- PbZn3Se2Te2 (Cm): PBE+D3 calculated band gap 0.93 eV
- SnGeSe2 (P2_1/m), Pm ordering, 0% unlike pairs: vdW-DF-cx calculated band gap 0.52 eV
- Li6Hf2O7 (C2/c), +3% biaxial strain parallel to (001): HSE06@PBE calculated band gap 5.83 eV
- AlB2N3 (Cmc2_1), -0.8% biaxial strain parallel to (010): DFT (PBE) calculated band gap 4.04 eV
- BiSbSTe2 (Cm): HSE06@PBE calculated band gap 0.41 eV
- SnSi3O8 (Fmm2), at p = 4 GPa: r2SCAN0 calculated band gap 6.36 eV
- w-BN (P6_3mc), +3% [0001] uniaxial strain, lateral dimensions fixed: DFT (PBEsol) calculated band gap 4.93 eV [observed: unstrained BN (hexagonal, P63/mmc): band gap = 6.5 eV (approximate value)]
- MgPbSn (Fmmm), lattice fixed to that of AgPbSn: r2SCAN+rVV10 calculated band gap 0.00 eV
- In3Ga3N4Sb2 (Cm), +3% biaxial strain in the (100) plane: DFT (PBEsol) calculated band gap 0.00 eV
- GaB2N3 (Imm2), +1.6% biaxial strain parallel to (001): HSE06@PBE calculated band gap 4.32 eV
- PbCdS2O6 (Pm), +1.5% biaxial strain parallel to (001): GLLB-SC calculated band gap 4.33 eV
- GeSiO4 (Cmmm): GW (G0W0@PBE) calculated band gap 5.18 eV
- Nb2SSe3 (P-6m2), +0.5% biaxial strain parallel to (0001): PBE+D3(BJ) calculated band gap 0.00 eV
- HfMoO5 (I4mm): r2SCAN meta-GGA calculated band gap 1.30 eV
- MgAl2ZrO6 (R32), at 4.5 GPa: MS2 calculated band gap 4.07 eV
- orthorhombic CsPbBr3, +1% axial strain in the [100] direction: r2SCAN meta-GGA calculated band gap 3.31 eV
- Ni3Sb (R-3m): r2SCAN+rVV10 calculated band gap 0.00 eV
- MgZnS2 (P-4m2): DFT (PBE) calculated band gap 2.55 eV
- MoSe2, ultrathin sheet, lattice fixed to that of MoS2: HSE06 hybrid DFT calculated band gap 1.94 eV
- InAl3As4 (Cm), +1% axial strain in the [001] direction: revTPSS calculated band gap 1.31 eV
- In4Se3S (P3m1): PBE0 calculated band gap 1.73 eV
- GeSb2Se4, ultrathin sheet: HSEsol (remark: doubtful: the step to a band edge, which was taken from another method's bands, may not hold here) calculated band gap 0.26 eV
- WMoS4 (P-6m2), (0001) biaxial strain, ε∥ = +2%, ε⊥ = 0: PBE+D3(BJ) calculated band gap 0.60 eV [observed: unstrained WMoS4 (alloy, P63/mmc): band gap = 1.4 eV (photoluminescence at ambient conditions)]
- PbHfSi3O9 (P-6c2): BLYP calculated band gap 3.54 eV